{"formula": "CuMoF6", "sg": "P-3", "xc": "DFT-PBEsol", "total magnetic moment per atom [μB per atom]": 0.29}
{"formula": "WCoPt2", "sg": "I4/mmm", "case": "spins alternating (101) planes", "xc": "DFT-r2SCAN", "total magnetic moment per atom [μB per atom]": 0.00}
{"formula": "Ba2MnP2O8", "sg": "C2/m", "case": "+0.8% biaxial strain in the (001) plane", "xc": "HISS", "total magnetic moment per atom [μB per atom]": 0.38}
{"formula": "Fe3Al2Si", "sg": "P-3m1", "case": "-1% biaxial strain in the (0001) plane", "xc": "r²SCAN+SOC", "total magnetic moment per atom [μB per atom]": 0.17}
{"formula": "Mn3CoNi4", "sg": "P4/mmm", "xc": "DFT-r2SCAN", "total magnetic moment per atom [μB per atom]": 1.88}
{"formula": "Fe4Al3Ge", "sg": "P4/mmm", "xc": "DFT-PBEsol", "total magnetic moment per atom [μB per atom]": 0.22}
{"formula": "LaFeO3", "sg": "Pm-3m", "xc": "DFT-r2SCAN", "total magnetic moment per atom [μB per atom]": 0.85, "measured": "LaFeO3 (orthorhombic perovskite, Pnma): saturation moment per atom = 0.0088 μB (single crystal, in a saturating field, weak ferromagnetic moment of canted antiferromagnet, bulk)"}
{"formula": "Fe5Co2Ni", "sg": "I4/mmm", "case": "+2% biaxial strain in the (001) plane, other dimensions held", "xc": "DFT-r2SCAN", "total magnetic moment per atom [μB per atom]": 2.38}
{"formula": "Ba2GdMoO6", "sg": "P-1", "xc": "PBE+U", "total magnetic moment per atom [μB per atom]": 0.00}
{"formula": "SrRhAg2F8", "sg": "I-4m2", "case": "at 6 GPa", "xc": "DFT-PBEsol", "total magnetic moment per atom [μB per atom]": 0.08}
{"formula": "Ni2Mn", "sg": "P-3m1", "xc": "DFT-PBEsol", "remark": "not the ground state", "total magnetic moment per atom [μB per atom]": 1.08}
{"formula": "infinite-layer LaNiO2", "xc": "mBEEF", "remark": "doubtful", "total magnetic moment per atom [μB per atom]": 0.24}
{"formula": "MnFe8Pt2Pd", "sg": "Amm2", "xc": "DFT-r2SCAN", "remark": "not the ground state", "total magnetic moment per atom [μB per atom]": 2.41}
{"formula": "Ca3NiN2O", "sg": "P4/mmm", "xc": "DFT-PBEsol", "remark": "not the ground state", "total magnetic moment per atom [μB per atom]": 0.25}
{"formula": "NiMn2TiO6", "sg": "R3", "xc": "optB88-vdW", "total magnetic moment per atom [μB per atom]": 0.60}
{"formula": "Ag2CoSnS4", "sg": "I-4", "case": "+1% biaxial strain in the (001) plane, other dimensions held", "xc": "r²SCAN+rVV10", "total magnetic moment per atom [μB per atom]": 0.00}
{"formula": "VZnCd2Sn3", "sg": "C2/m", "xc": "HSE12", "remark": "not the ground state", "total magnetic moment per atom [μB per atom]": 0.43}
{"formula": "Co3Ni3GeSi5", "sg": "Pmm2", "case": "-1% biaxial strain in the (001) plane", "xc": "DFT-r2SCAN", "total magnetic moment per atom [μB per atom]": 0.13}
{"formula": "Ce2Li2O2TeS", "sg": "Imma", "xc": "DFT-PBEsol", "total magnetic moment per atom [μB per atom]": 0.25}
{"formula": "HfTiCu3", "sg": "P4mm", "xc": "DFT-PBEsol", "total magnetic moment per atom [μB per atom]": 0.03}
{"formula": "Hf3FeCo2", "sg": "P-3m1", "case": "+6.75% shear strain between [11-20] and [1-100]", "xc": "DFT-r2SCAN", "total magnetic moment per atom [μB per atom]": 0.35}
{"formula": "D019 Mn3Ge", "xc": "LDA+SOC", "total magnetic moment per atom [μB per atom]": 1.43, "measured": "Mn3Ge (D0_22, I4/mmm): saturation moment per atom = 0.23 μB (298 K, composition Mn3.4Ge)"}
{"formula": "VMnFeAl", "sg": "F-43m", "xc": "DFT (LDA)", "total magnetic moment per atom [μB per atom]": 0.16, "measured": "saturation moment per atom = 0.21 μB (quaternary Heusler with Fe/Mn disorder, 3 K, isothermal magnetization)"}
{"formula": "LuMnRuGe2", "sg": "I-4m2", "xc": "DFT-PBEsol", "total magnetic moment per atom [μB per atom]": 0.54}
{"formula": "CuMn2InS4", "sg": "I-42m", "case": "on the lattice of CuMn2InSe4", "xc": "DFT (LDA)", "total magnetic moment per atom [μB per atom]": 0.00}
{"formula": "Co2PtPd", "sg": "P4/mmm", "case": "-1% uniaxial strain along [001]", "xc": "DFT-r2SCAN", "total magnetic moment per atom [μB per atom]": 1.21}
{"formula": "Mn2AlB2 MAB phase", "xc": "DFT (LDA)", "total magnetic moment per atom [μB per atom]": 0.14}
{"formula": "Y3Ni2MnAl3", "sg": "P-62m", "case": "spins up-up-down", "xc": "WC", "total magnetic moment per atom [μB per atom]": 0.11}
{"formula": "CdRhCo2C", "sg": "P4/mmm", "xc": "PBEsol+SOC", "total magnetic moment per atom [μB per atom]": 0.21}
{"formula": "ZnRhF6", "sg": "P3", "xc": "DFT (LDA)", "total magnetic moment per atom [μB per atom]": 0.12}
{"formula": "NaTiHfTe4", "sg": "Cm", "case": "on the lattice of NaCrHfTe4", "xc": "DFT (LDA)", "total magnetic moment per atom [μB per atom]": 0.09}
{"formula": "Gd2O2Te", "sg": "I4/mmm", "xc": "DFT-PBEsol", "total magnetic moment per atom [μB per atom]": 2.80}